DFT results

We ran r²SCAN on tetragonal YOF (space group P4/nmm) and found that its lattice constant a is 3.833 Å, its lattice parameter c is 5.450 Å, its density is 5.138 g/cm3, its mean NN distance is 2.317 Å, its smallest first-neighbour distance of oxygen is 2.236 Å and its maximum distance from O to its first-shell neighbors is 2.236 Å. Measurements on it find a = 3.938, c = 5.47 Å (γ, tetragonal, stabilised by excess fluoride). Measurements on YOF (rhombohedral, R-3m) find a density of 5.23 g/cm³ (powder, X-ray density, X-ray diffraction).

We ran r²SCAN on CuNbO3 (space group C2/m, No. 12) (+3% (100) biaxial strain) and found that its lattice constant a is 9.422 Å, its lattice parameter b is 8.806 Å, its lattice parameter c is 6.948 Å, its density is 4.716 g/cm3, its mean NN distance is 1.844 Å and its smallest first-neighbour distance of oxygen is 1.791 Å. Experimentally, CuNbO3 (C2/m) has a = 9.499, b = 8.439, c = 6.768 Å (powder X-ray diffraction, on the paper's own axes).

We ran GGA-PBEsol on BaNi2P2 (space group I4/mmm, No. 139) (+1.2% (001) biaxial strain) and found that its lattice constant a is 3.905 Å, its lattice parameter c is 11.69 Å, its density is 5.901 g/cm3, its mean NN distance is 2.447 Å, its smallest first-neighbour distance of nickel is 2.228 Å and its maximum distance from Ni to its first-shell neighbors is 2.228 Å. When unstrained BaNi2P2 (I4/mmm) is measured, a = 3.947, c = 11.82 Å.

When Ti2FeIr2PdAl2 (space group P-4m2) (+1% biaxial strain in the (001) plane) is calculated with r²SCAN, the lattice constant a is 4.257 Å, the lattice parameter c is 6.192 Å, the density is 10.30 g/cm3, the mean NN distance is 2.607 Å, the smallest first-neighbour distance of titanium is 2.583 Å and the maximum distance from Ti to its first-shell neighbors is 3.211 Å.

When InGaAl2N4 (space group R3m, No. 160) (-1.2% (0001) biaxial strain) is calculated with r²SCAN, the lattice constant a is 3.179 Å, the lattice parameter c is 32.04 Å, the density is 5.233 g/cm3, the mean NN distance is 1.918 Å, the smallest first-neighbour distance of gallium is 1.914 Å and the maximum distance from Ga to its first-shell neighbors is 1.956 Å.

When Mn2CoGa (space group F-43m, No. 216) (+2.4% (111) biaxial strain) is calculated with r²SCAN, the lattice constant a is 5.966 Å, the density is 7.469 g/cm3, the mean NN distance is 2.508 Å, the smallest first-neighbour distance of manganese is 2.496 Å, the maximum distance from Mn to its first-shell neighbors is 2.612 Å and the out-of-plane strain normal to (111) is -1.166 %. When unstrained Mn2CoGa (F-43m) is measured, a = 5.869 Å (295 K, powder X-ray diffraction).

When NbTe2Br2 (space group P-1, No. 2) (+1.5% (001) biaxial strain) is calculated with r2SCAN+D3(BJ), the lattice constant a is 6.899 Å, the lattice parameter b is 7.139 Å, the lattice parameter c is 7.732 Å, the density is 5.607 g/cm3, the mean NN distance is 2.748 Å and the smallest first-neighbour distance of bromine is 2.809 Å.

When MoPt (space group Pmma) (-0.5% uniaxial strain along [001]) is calculated with r²SCAN, the lattice constant a is 4.481 Å, the lattice parameter b is 2.732 Å, the lattice parameter c is 4.930 Å, the density is 16.02 g/cm3, the mean NN distance is 2.732 Å and the smallest first-neighbour distance of molybdenum is 2.732 Å. In the lab, MoPt (Pmma) shows a = 4.475, b = 2.729, c = 4.914 Å (on the paper's own axes). In the lab, unstrained MoPt (phase not stated) shows a density of 15.7 g/cm³ (approximate).

When Ta2Pt (space group I4/mmm, No. 139) is calculated with r²SCAN, the lattice constant a is 2.826 Å, the lattice parameter c is 12.69 Å, the density is 18.26 g/cm3 and the mean NN distance is 2.826 Å.

When In5NP2As2 (space group R3m, No. 160) (under an applied pressure of 2 GPa) is calculated with r²SCAN, the lattice constant a is 4.070 Å, the lattice parameter c is 50.18 Å, the density is 5.535 g/cm3, the mean NN distance is 2.444 Å, the smallest first-neighbour distance of indium is 2.153 Å and the maximum distance from In to its first-shell neighbors is 2.605 Å.

We ran r²SCAN on B2NP (space group P-4m2, No. 115) (-1% (001) biaxial strain) and found that its lattice constant a is 2.873 Å, its lattice parameter c is 4.154 Å, its density is 3.226 g/cm3, its mean NN distance is 1.727 Å, its smallest first-neighbour distance of nitrogen is 1.676 Å and its maximum distance from N to its first-shell neighbors is 1.676 Å.

When LiAgGa2S4 (space group I-42m, No. 121) (+2.4% (001) biaxial strain) is calculated with HSE, the lattice constant a is 5.409 Å, the lattice parameter c is 11.59 Å, the density is 3.747 g/cm3, the mean NN distance is 2.360 Å, the smallest first-neighbour distance of silver is 2.547 Å and the maximum distance from Ag to its first-shell neighbors is 2.547 Å.

When Cu5Au (space group P2/m) is calculated with r²SCAN, the lattice constant a is 3.687 Å, the lattice parameter b is 3.692 Å, the lattice parameter c is 5.807 Å, the density is 11.38 g/cm3, the mean NN distance is 2.543 Å and the average distance from Au to its 12 nearest neighbors is 2.636 Å.

We ran r²SCAN on chalcopyrite CGSe (space group I-42d, No. 122) (under an applied pressure of 1 GPa) and found that its lattice constant a is 5.582 Å, its lattice parameter c is 11.05 Å, its density is 5.618 g/cm3, its mean NN distance is 2.402 Å, its smallest first-neighbour distance of gallium is 2.422 Å and its maximum distance from Ga to its first-shell neighbors is 2.422 Å. Measurements on CuGaSe2 (I-42d) at ambient pressure find a = 5.6 Å (experimental value quoted from Hahn et al.). Measurements on CuGaSe2 (chalcopyrite, I-42d) at ambient pressure find a density of 5.56 g/cm³.

We ran r²SCAN on silver aluminium oxide (AgAlO2) (space group P63/mmc, No. 194) (uniaxially strained by +3% along [0001]) and found that its lattice constant a is 2.868 Å, its lattice parameter c is 12.63 Å, its density is 6.159 g/cm3, its mean NN distance is 1.988 Å, its smallest first-neighbour distance of aluminum is 1.925 Å and its maximum distance from Al to its first-shell neighbors is 1.925 Å. In the lab, unstrained AgAlO2 (2H, P63/mmc) shows a = 2.896, c = 12.219 Å (single crystal, X-ray diffraction).

When KY2NbO6 (space group C2/m, No. 12) is calculated with r²SCAN, the lattice constant a is 12.26 Å, the lattice parameter b is 5.558 Å, the lattice parameter c is 8.496 Å, the density is 4.837 g/cm3, the mean NN distance is 2.080 Å and the ∠(a, c) of the conventional cell is 105.6 °.

When Ba2InO3Br (space group P4/nmm, No. 129) (-2% (001) biaxial strain) is calculated with r²SCAN, the lattice constant a is 4.175 Å, the lattice parameter c is 16.01 Å, the density is 6.157 g/cm3, the mean NN distance is 2.428 Å, the smallest first-neighbour distance of indium is 2.100 Å and the maximum distance from In to its first-shell neighbors is 2.122 Å.

We ran r²SCAN on magnesium metasilicate (MgSiO3) (space group C2/m, No. 12) (+1.6% (001) biaxial strain) and found that its lattice constant a is 12.70 Å, its lattice parameter b is 2.938 Å, its lattice parameter c is 5.562 Å, its density is 3.268 g/cm3, its mean NN distance is 1.702 Å and its smallest first-neighbour distance of oxygen is 1.593 Å. When unstrained MgSiO3 (enstatite, Pbca) is measured, the density is 3.19 g/cm³ (initial density before shock).

When CuGe2P3 (space group Cm, No. 8) is calculated with r²SCAN, the lattice constant a is 6.566 Å, the lattice parameter b is 11.30 Å, the lattice parameter c is 3.783 Å, the density is 4.366 g/cm3, the mean NN distance is 2.270 Å and the average distance from Cu to its 4 nearest neighbors is 2.254 Å. In experiments on CuGe2P3 (phase not stated), the density is 4.318 g/cm³.

When Pb3ZnSTe2Se (space group Pm) (-1.2% uniaxial strain along [001]) is calculated with HSE, the lattice constant a is 7.610 Å, the lattice parameter b is 4.387 Å, the lattice parameter c is 7.654 Å, the density is 6.991 g/cm3, the mean NN distance is 2.703 Å and the smallest first-neighbour distance of sulfur is 2.769 Å.

We ran r²SCAN on Sc2PdAg (space group Immm, No. 71) and found that its lattice constant a is 4.729 Å, its lattice parameter b is 4.734 Å, its lattice parameter c is 6.735 Å, its density is 6.701 g/cm3, its mean NN distance is 2.903 Å and its average distance from Ag to its 8 nearest neighbors is 2.904 Å.

We ran r²SCAN on In2AlP2As (space group P3m1) and found that its lattice constant a is 4.124 Å, its lattice parameter c is 10.09 Å, its density is 4.398 g/cm3 and its mean NN distance is 2.474 Å.

We ran r²SCAN on Ti2NbSi2 (space group P4/mbm) and found that its lattice constant a is 6.701 Å, its lattice parameter c is 3.416 Å, its density is 5.300 g/cm3 and its mean NN distance is 2.506 Å.

When In2Al2P3Sb (space group R3m, No. 160) (-1% (11-20) biaxial strain) is calculated with HSE, the lattice constant a is 4.119 Å, the lattice parameter c is 40.17 Å, the density is 4.170 g/cm3, the mean NN distance is 2.448 Å, the smallest first-neighbour distance of phosphorus is 2.346 Å and the maximum distance from P to its first-shell neighbors is 2.540 Å.

When fluorite-type PtSn2 (-1% (111) biaxial strain) is calculated with r²SCAN, the lattice constant a is 6.471 Å, the density is 10.61 g/cm3, the mean NN distance is 2.793 Å, the smallest first-neighbour distance of platinum is 2.793 Å, the maximum distance from Pt to its first-shell neighbors is 2.829 Å and the out-of-plane strain normal to (111) is 1.371 %. As measured, unstrained PtSn2 (fluorite type, Fm-3m) has a = 6.425 Å.

When Cd2Hg2ZnSe5 (space group R3m, No. 160) (+1.2% (10-10) biaxial strain) is calculated with r²SCAN, the lattice constant a is 4.251 Å, the lattice parameter c is 53.32 Å, the density is 6.406 g/cm3, the mean NN distance is 2.606 Å, the smallest first-neighbour distance of mercury is 2.662 Å and the maximum distance from Hg to its first-shell neighbors is 2.674 Å.

We ran r²SCAN on Si7C (space group I-42m, No. 121) and found that its lattice constant a is 5.173 Å, its lattice parameter c is 10.24 Å, its density is 2.527 g/cm3, its mean NN distance is 2.096 Å, its smallest first-neighbour distance of silicon is 1.947 Å and its maximum distance from Si to its first-shell neighbors is 2.397 Å.

When Li2AcAlSe3S (space group Cm, No. 8) is calculated with r²SCAN, the lattice constant a is 7.917 Å, the lattice parameter b is 9.796 Å, the lattice parameter c is 6.208 Å, the density is 4.789 g/cm3, the mean NN distance is 2.470 Å and the ∠(a, c) of the conventional cell is 129.3 °.

We ran HSE06+D3 on magnesium telluride (MgTe) (space group P4/nmm, No. 129) and found that its lattice constant a is 4.734 Å, its density is 4.046 g/cm3 and its mean NN distance is 2.820 Å. In the lab, MgTe (phase not stated) shows a density of 3.86 g/cm³ (hexagonal).

When VFeF6 (space group R-3, No. 148) is calculated with r²SCAN, the lattice constant a is 5.090 Å, the lattice parameter c is 13.43 Å, the density is 3.649 g/cm3 and the mean NN distance is 1.919 Å.

When silver aluminium diselenide (AgAlSe2) (space group P3m1, No. 156) (uniaxially strained by +0.5% along [1-100]) is calculated with HSE, the lattice constant a is 3.733 Å, the lattice parameter c is 7.138 Å, the density is 5.665 g/cm3, the mean NN distance is 2.547 Å, the smallest first-neighbour distance of selenium is 2.515 Å and the maximum distance from Se to its first-shell neighbors is 2.810 Å. As measured, unstrained AgAlSe2 (chalcopyrite, I-42d) has a density of 5.07 g/cm³ (X-ray).

We ran r2SCAN+rVV10 on Pb3Zn2S5 (space group R3m, No. 160) and found that its lattice constant a is 3.971 Å, its lattice parameter c is 53.00 Å, its density is 6.280 g/cm3 and its mean NN distance is 2.512 Å.